Computed values

monoclinic GeN4Si2 [#6], +0.5% strain applied along the [010] axis by PET-OMat-S (machine-learned potential) → energy relative to the unstrained cell 0.374 meV/atom, uniaxial stress, positive in tension 2.115 GPa
trigonal ordered Hg0.5Zn0.5O [#156] by DFT (PBE) → energy of formation -0.76 eV/atom
AuPb2Ge2 [Aea2] by SevenNet-0 (machine-learned potential) (remark: without LO-TO splitting) → top optical phonon 161 cm-1
monoclinic AlB5N3P3 [#8] by PBE+D3(BJ) → calculated smallest direct gap 1.125 eV
HgSn4S5 [I4/mmm] by DFT (PBEsol) → volume 22.9 Å³/atom
tetragonal Ba2O9SrTi3 [#99] by PET-MAD-S 1.6 (machine-learned potential) → volume 12.6 Å³/atom
monoclinic AgTaW3 [#8], at a pressure of 7.5 GPa by DFT (PBEsol) → volume 15.8 Å³/atom
tetragonal ordered Ge0.75Si0.25 [#115], -1.5% strain applied along the [100] axis by TASK → calculated smallest direct gap 1.145 eV
rhombohedral AlRh4SbZr2 [#166], biaxial ε∥ = +2%, (0001) plane by DFT (PBEsol) → volume 16.5 Å³/atom
W2V2SeTe7 [P3m1], on the lattice of W2Mo2SeTe7 by rev-vdW-DF2 → density of states within about 0.4 eV of the Fermi level 0.354 states/eV per atom, spin polarisation near the Fermi level -17.04 %, largest spin moment on one atom 0.818 μB
monoclinic ordered Ta1.6Nb0.4B [#12] by DFT (PBEsol) → volume 14.3 Å³/atom
hexagonal S4VW [#187] by LDA (VWN) → net moment 0.00 μB/atom
SiC [Pmma] by DFT (PBE) (remark: without LO-TO splitting) → top optical phonon 1042 cm-1; vs experiment: SiC (3-layer polytype, F-43m): highest zone-centre phonon = 795 cm⁻¹ (Raman)
orthorhombic ordered Sn0.5Si0.5O2 [#65], biaxial ε∥ = +0.75%, (001) plane by PBEsol+D3(BJ) → energy relative to the unstrained cell 1.442 meV/atom, mean in-plane stress, positive in tension 3.019 GPa
δ-MoN [P63mc], +1% biaxial strain in the (0001) plane by DFT (PBE) → lattice constant a 5.803 Å, lattice constant c 5.638 Å, density 8.886 g/cm³, mean distance to the nearest neighbour 2.154 Å, shortest distance from Mo to its first shell of neighbours 2.141 Å, longest distance from Mo to its first shell of neighbours 2.234 Å; vs experiment: unstrained MoN (hexagonal): density = 9.18 g/cm³ (theoretical density); unstrained MoN (hexagonal, N superlattice, P63mc): a = 5.725, c = 5.608 Å
tetragonal AlGa2N4Y [#119] by PET-OMAD-S (machine-learned potential) → lowest optical phonon at the zone centre (negative if imaginary) -240.8 cm⁻¹
IrPtGeSi [Pm] by PET-OMAD-S (machine-learned potential) → energy of formation -0.61 eV/atom
ScGaZnO4 [R3m], on the lattice of InGaZnO4 by PBEsol+D3(BJ) → lowest optical phonon at the zone centre (negative if imaginary) 102.1 cm⁻¹
ScNbO4 [P-4m2], at 3 GPa by PET-OMat-S (machine-learned potential) → volume 10.8 Å³/atom
Cd2HgSe3 [P3m1] by Stillinger-Weber (force field) → bulk modulus 53 GPa
trigonal Ge2InScTe5 [#156] by rev-vdW-DF2 → lattice constant a 4.210 Å, lattice constant c 16.99 Å, density 6.003 g/cm³, mean distance to the nearest neighbour 2.914 Å
MgHfO3 [P4mm] by DFT (PBEsol) (remark: doubtful: it includes the strain energy of another functional's geometry) → energy of formation -2.98 eV/atom
PbHfO3 [Amm2] by MACE-MPA-0 (machine-learned potential) → volume 14.6 Å³/atom; vs experiment: PbHfO3 (Pbam): volume = 14.10 Å³/atom (100 K, diffraction)
Zn2STe [R3m] by HSE06 hybrid DFT → calculated band gap 1.30 eV; vs experiment: ZnS0.5Te0.5 (alloy): band gap = 2.36 eV